| Compound | Space group | Case | Method | Remark | ω_max(Γ) [cm-1] | measured |
|---|---|---|---|---|---|---|
| cubic BAs | F-43m | +2% equibiaxial strain in (110), other strain components zero | GGA-PBEsol | without LO-TO splitting | 674 | unstrained BAs (zinc blende, F-43m): highest zone-centre phonon = 698 cm⁻¹ (single crystal, 294 K, Raman spectroscopy) |
| potassium nitride (KN3) | R-3m | - | PET-OMAD-S (machine-learned potential) | without LO-TO splitting | 2140 | KN3 (I4/mcm): highest zone-centre phonon = 2002 cm⁻¹ (infrared) |